Computed values

A random alloy of Ni0.75Mg0.25O (Fm-3m) was studied in r2SCAN+U, where its V/N equals 9 Å3/atom.
Within r2SCAN+rVV10, Ba3SrZn2 intermetallic (P4mm) is found to have a V/N of 41 Å3/atom.
A random alloy of Sn0.881Hf0.119O2 (P4_2/mnm) was studied in DFT-r2SCAN, where its V/N equals 12 Å3/atom.
A random alloy of La3Ir0.5Ta0.5O7 (Cmcm) was studied in DFT-r2SCAN, where its V/N equals 15 Å3/atom.
La4V5Si4O22 (C2/m) was studied in DFT-r2SCAN, where its V/N equals 12 Å3/atom.
A random alloy of SrV0.5Ru0.5O3 (Pm-3m) was studied in r2SCAN+U, where its V/N equals 12 Å3/atom.
Within r2SCAN+U, a random alloy of Lu0.375Y0.625VO3 (Pnma) is found to have a V/N of 11 Å3/atom.
Within DFT-r2SCAN, a random alloy of Hf0.875Ti0.125O2 (P21/c) is found to have a V/N of 11 Å3/atom.
the praseodymium nickel phosphide PrNi2P2 (I4/mmm) was studied in DFT-r2SCAN, where its V/N equals 15 Å3/atom.
A random alloy of Zr0.75Cr0.25O2 (P2_1/c) was studied in DFT-r2SCAN, where its V/N equals 11 Å3/atom.
Sc4GeS3 (I4/mmm) was studied in DFT-r2SCAN, where its V/N equals 19 Å3/atom.
Within DFT-r2SCAN, the strontium niobium oxide Sr4Nb2O9 (C2/c) is found to have a V/N of 14 Å3/atom.
the lanthanum titanium oxide La5Ti4O15 (P-3c1) was studied in DFT-r2SCAN, where its V/N equals 12 Å3/atom. As measured, La5Ti4O15 (P-3c1) has a volume of 12.33 Å³/atom (293 K, diffraction).
A random alloy of Lu0.375Gd0.625TaO4 (P2/c) was studied in DFT-r2SCAN, where its V/N equals 12 Å3/atom.
Within DFT-r2SCAN, a random alloy of ScMn0.222Ag0.778Ge (P-62m) is found to have a V/N of 18 Å3/atom.
the zirconium telluride ZrTe (P4/nmm) was studied in r2SCAN+rVV10, where its V/N equals 25 Å3/atom. Experimentally, ZrTe (P-6m2) has a volume of 23.63 Å³/atom (diffraction).
Within DFT-r2SCAN, the zirconium gallium carbide Zr5Ga2C3 (R-3m) is found to have a V/N of 16 Å3/atom.
A random alloy of La0.25Sc0.75VO4 (I4_1/amd) was studied in DFT-r2SCAN, where its V/N equals 13 Å3/atom.
A random alloy of Al0.867Mn0.133As (F-43m) was studied in DFT-r2SCAN, where its V/N equals 23 Å3/atom.
A random alloy of Hf0.367Ti0.633S3 (P21/m) was studied in r2SCAN+rVV10, where its V/N equals 19 Å3/atom.
Mg3ZnO4 (Cm) was studied in DFT-r2SCAN, where its V/N equals 12 Å3/atom.
Within r2SCAN+rVV10, the tin iridium sulfide SnIrS4 (C2/m) is found to have a V/N of 20 Å3/atom.
Within DFT-r2SCAN, a random alloy of Zr0.5Hf1.5Si (I4/mcm) is found to have a V/N of 19 Å3/atom.
Within DFT-r2SCAN, a random alloy of BaZr0.476Ti0.524O3 (Pm-3m) is found to have a V/N of 14 Å3/atom.
Mn3O(PO4)3 (P2_1/m) was studied in DFT-r2SCAN, where its V/N equals 12 Å3/atom.
Within r2SCAN+U, a random alloy of Sr3Fe3Nb0.4Sb0.6Si2O14 (P321) is found to have a V/N of 13 Å3/atom.
A random alloy of Al0.75Sc0.25F3 (R-3c) was studied in DFT-r2SCAN, where its V/N equals 12 Å3/atom.
Within r2SCAN+rVV10, Sc2SbTe (P63/mmc) is found to have a V/N of 25 Å3/atom.
Within DFT-r2SCAN, Ta3VO8 (Cm) is found to have a V/N of 13 Å3/atom.
Within r2SCAN+rVV10, Ge8Se7S (P-1) is found to have a V/N of 23 Å3/atom.
A random alloy of La3Ir0.375Nb0.625O7 (Cmcm) was studied in DFT-r2SCAN, where its V/N equals 15 Å3/atom.
A random alloy of Ta2.5V2.5Ge3 (I4/mcm) was studied in DFT-r2SCAN, where its V/N equals 15 Å3/atom.